Calculated properties

Sr2CdO3 in P-3m1, trigonal, (10-10)-oriented surface, film thickness 12.3 Å
functional: r2SCAN+D4
CBM depth below vacuum: 2.1 eV

CsAsF4 in C2, monoclinic, (100)-oriented surface, film thickness 15.2 Å
functional: r2SCAN-L
CBM depth below vacuum: 1.9 eV

Cd6S2Se3Te in P31m, trigonal, (10-10)-oriented surface, film thickness 19.3 Å
functional: HSE12s
CBM depth below vacuum: 4.2 eV

HfZrS2Te2, two-dimensional structure
functional: HSE06
CBM depth below vacuum: 4.8 eV

Zn2SiO4 in I-42m, tetragonal, (100)-oriented surface, film thickness 4.7 Å
functional: LDA
CBM depth below vacuum: 5.3 eV

AcAt3, (0001) slab, around 12 Å in thickness
functional: r2SCAN
CBM depth below vacuum: 3.0 eV

MgNiO3 in R-3, rhombohedral, (0001)-oriented surface, film thickness 18.0 Å
functional: r2SCAN
CBM depth below vacuum: 6.5 eV

cubic InP in F-43m, cubic, (110)-oriented surface, film thickness 14.5 Å
functional: WC
CBM depth below vacuum: 4.1 eV
experiment: electron affinity 4.4 eV ((110) face, derived from the photoelectric threshold)

KBr2 in C2/m, monoclinic, (010)-oriented surface, film thickness 4.9 Å
functional: PBEsol
CBM depth below vacuum: 3.9 eV

SrZnOTe in Cmc21, (100) surface, 8.5 Å film
functional: HISS
CBM depth below vacuum: 2.1 eV

K2Pt in Fm-3m, cubic, (110)-oriented surface, film thickness 10.6 Å
functional: vdW-DF3-opt1
CBM depth below vacuum: 2.2 eV

KBiS2 in P-3m1, trigonal, (11-20)-oriented surface, film thickness 8.1 Å
functional: HLE17
CBM depth below vacuum: 3.2 eV

UB2O6 in C2/c, monoclinic, two-dimensional structure, 2-layer slab
functional: r2SCAN+D4
CBM depth below vacuum: 5.4 eV

Cd4HgSTe4 in R3m, rhombohedral, (11-20)-oriented surface, film thickness 4.5 Å
functional: HISS
CBM depth below vacuum: 3.2 eV

NpO2F2 in R-3m, rhombohedral, two-dimensional structure, 3-layer slab
functional: MS0
CBM depth below vacuum: 7.1 eV

GeSi4 in I4_1/amd, tetragonal, (001)-oriented surface, hydrogen-terminated film, 20.5 Å thick
functional: PBEsol
CBM depth below vacuum: 4.1 eV

Hf3S4Se2 in P31m, sheet, 3 layers
functional: HSE06+D3
remark: doubtful
CBM depth below vacuum: 4.9 eV

cotunnite PbCl2, (001)-oriented surface, film thickness 10.0 Å
functional: LDA
CBM depth below vacuum: 4.4 eV

K6O2Se in P-31m, trigonal, (11-20)-oriented surface, film thickness 10.3 Å
functional: LDA
CBM depth below vacuum: 0.9 eV

NaLiBe2As2 in P-3m1, trigonal, (11-20)-oriented surface, film thickness 7.6 Å
functional: r2SCAN
CBM depth below vacuum: 2.9 eV

MgH2OCl2 in Pnma, (100) surface, 8.8 Å film
functional: N12-SX
CBM depth below vacuum: 2.0 eV

In2MnNiO6 in P21/c, (010) surface, 10.6 Å film
functional: PBEsol
CBM depth below vacuum: 5.1 eV

CrOCl, N incorporated on the O sublattice in a sheet, 12.5% N doping
functional: HSE06
CBM depth below vacuum: 6.2 eV

Al6AsSb5 in C2, monoclinic, (100)-oriented surface, film thickness 12.9 Å
functional: HSE12
CBM depth below vacuum: 4.0 eV

SrSn2Te3 in Pmc21, (110) surface, 8.0 Å film
functional: r2SCAN+rVV10
CBM depth below vacuum: 3.4 eV

SrCaSi in F-43m, (110) surface, 7.8 Å film
functional: MS-PBEl
CBM depth below vacuum: 2.8 eV

InBr2 in Pnna, (001) surface, 15.5 Å film
functional: HISS
CBM depth below vacuum: 3.5 eV

InSbSTe2 in Pm, monoclinic, two-dimensional structure, 1-layer
functional: rVV10
remark: doubtful
CBM depth below vacuum: 5.1 eV

Rb2SrSnTe4 in I-42m, tetragonal, (100)-oriented surface, film thickness 13.0 Å
functional: HSE12s
CBM depth below vacuum: 3.7 eV

Cu2HfSe3 in C2/m, monoclinic, (110)-oriented surface, film thickness 7.5 Å
functional: PBEsol
CBM depth below vacuum: 4.2 eV

Rb2HfCl6 in R-3, rhombohedral, (10-11)-oriented surface, film thickness 11.6 Å
functional: MS-PBEl
CBM depth below vacuum: 2.5 eV

CsBeF3 in P2_12_12_1, orthorhombic, (001)-oriented surface, film thickness 6.5 Å
functional: PBEsol
CBM depth below vacuum: 0.7 eV